Computed values

compound & symmetry & system & expt. & method & remark & result \\
\hline
hexagonal titanium diboride & - & - & volume 8.59 Å³/atom (diffraction) & r²SCAN & - & V/N 8.5 Å^3/atom \\
ClNPbZn & P3m1, no. 156 & (0001) plane strained biaxially by -1.5% & - & rev-vdW-DF2 & - & direction-averaged hole mass m$_h$ (harmonic mean) 1.103 m_e; E$_{strain}$ 3.624 meV atom⁻¹; avg. in-plane stress (+ = tension) -1.457 GPa \\
inverse Heusler Mn2CoAl & F-43m & - & - & MACE-MPA-0 (machine-learned potential) & - & softest optical mode frequency at q = 0 (negative if unstable) 165.2 cm^-1 \\
scandium indium gallium oxide (ScInGa$_2$O$_6$) & R3, no. 146 & (0001) plane strained biaxially by +1.5% & - & GGA-PBEsol & - & V/N 11.0 Å^3/atom \\
indium scandium aluminum nitride (In$_2$ScAlN$_4$) & Cm, no. 8 & lattice parameters set to In$_2$GaAlN$_4$ values & - & vdW-DF2 & - & average electron effective mass 0.22 m_e \\
MgCdS2 & R-3m & - & - & PET-OMAD-S (machine-learned potential) & - & V/N 18.6 Å^3/atom \\
hafnium zirconium carbide (Hf$_2$ZrC$_3$) & P2$_1$/m, no. 11 & - & - & r²SCAN & - & theoretical density 10.59 g cm⁻³; ⟨d$_{NN}$⟩ 2.322 Å; a-axis length 5.708 Å; b-axis length 3.295 Å; c-axis length 8.073 Å; cell angle beta (conventional cell) 90.02 degrees \\
Ga2AlPAs2 & I-4m2 & - & - & HSE06@PBE & - & calculated band gap E$_g$ 2.10 eV \\
HgSnSe2 & R-3m & - & - & PET-OMat-S (machine-learned potential) & - & Hill-averaged shear modulus G$_H$ 6.24 GPa; Hill-averaged Young's modulus 17.98 GPa; elastic stiffness constant C$_{11}$ 68.67 GPa; elastic stiffness constant C$_{12}$ 42.98 GPa; elastic stiffness constant C$_{13}$ 39.70 GPa; elastic stiffness constant C$_{33}$ 65.79 GPa \\
lead zirconium ruthenium oxide (Pb$_2$ZrRuO$_6$) & P4/mmm, no. 123 & - & - & GGA-PBE & - & V/N 13.7 Å^3/atom \\
copper monobromide & P6$_3$mc, no. 186 & lattice parameters set to CuCl values & - & PET-OMAD-S (machine-learned potential) & - & softest optical mode frequency at q = 0 (negative if unstable) -33.82 cm^-1 \\
L12 Ir$_3$Zr & Pm-3m, no. 221 & - & - & GGA-PBE & - & elastic stiffness constant C$_{44}$ 199.6 GPa; ν (Hill average) 0.264; speed of sound (longitudinal, polycrystalline) 5.188 km/s; polycrystalline shear wave velocity 2.939 km/s; elastic-constant Debye temperature T$_D$ 388.3 K \\
YCrO4 & I41/a & +2% biaxial strain in the (001) plane & unstrained YCrO4 (I41/amd): volume 13.17 Å³/atom (diffraction) & PET-OMat-S (machine-learned potential) & - & V/N 12.3 Å^3/atom \\
titanium zirconium nitride (Ti$_2$ZrN$_3$) & P-3m1, no. 164 & - & - & GGA-PBE & - & theoretical density 6.067 g cm⁻³; ⟨d$_{NN}$⟩ 2.181 Å; a-axis length 3.030 Å; c-axis length 15.77 Å; average Ti-site bond length (6 nearest neighbors) 2.161 Å \\
Zn6InBi & R-3m & - & - & PET-MAD-S 1.6 (machine-learned potential) & without LO-TO splitting & highest optical phonon frequency at Γ 206 cm^-1 \\
titanium tin nitride (Ti$_5$SnN$_6$) & C2/m, no. 12 & (001) plane strained biaxially by +1.5% & - & LDA & - & D(E) averaged from about 0.4 eV below to about 0.4 eV above E$_F$ 0.482 states/eV per atom \\
W3MoSe2Te6 & Pm & +1% biaxial strain in the (001) plane, other dimensions held & - & optB88-vdW & - & D(E) averaged from about 0.4 eV below to about 0.4 eV above E$_F$ 0.295 states/eV per atom \\
AgAsClNi & R3m, no. 160 & (0001) plane strained biaxially by +1.6% & - & GGA-PBE & - & a-axis length 3.477 Å; c-axis length 21.77 Å; theoretical density 6.053 g cm⁻³; ⟨d$_{NN}$⟩ 2.465 Å; smallest first-neighbour distance of chlorine 2.482 Å; longest Cl bond length in the first coordination shell 2.591 Å \\
PTe$_2$TiZr & - & 2D form, uniaxial strain ε$_{yy}$ = +2.4%, y in-plane and ⊥ shortest lattice vector & - & rSCAN & - & workfunction 5.18 eV \\
Cl$_4$F$_2$Zr$_3$ & - & 2D form, uniaxial strain ε$_{yy}$ = +1.5%, y in-plane and ⊥ shortest lattice vector & - & GGA-PBEsol & - & direction-averaged hole mass m$_h$ (harmonic mean) 0.502 m_e; E$_{strain}$ 1.660 meV atom⁻¹; uniaxial membrane stress (negative in compression) 1.315 N/m \\
barium titanium tin oxide (Ba$_2$TiSnO$_6$) & P4/mmm, no. 123 & (110) plane strained biaxially by +3% & - & B3LYP & - & calculated band gap E$_g$ 3.77 eV \\
BrCl$_5$Na$_6$ & Cmmm, no. 65 & (010) plane strained biaxially by -1% & - & GGA-PBE & without LO-TO splitting & highest optical phonon frequency at Γ 206 cm^-1 \\
sodium iron sulfide (NaFe$_2$S$_4$) & P2/m, no. 10 & - & - & MACE-MPA-0 (machine-learned potential) & - & Hill-averaged shear modulus G$_H$ 19.33 GPa; Hill-averaged Young's modulus 50.14 GPa; ν (Hill average) 0.297; speed of sound (longitudinal, polycrystalline) 4.431 km/s; polycrystalline shear wave velocity 2.382 km/s; elastic-constant Debye temperature T$_D$ 300.5 K \\
GeSb$_4$Se$_8$Sn & Cm, no. 8 & - & - & GGA-PBE & doubtful: the gap is so narrow that the bands may be inverted & average electron effective mass 0.17 m_e \\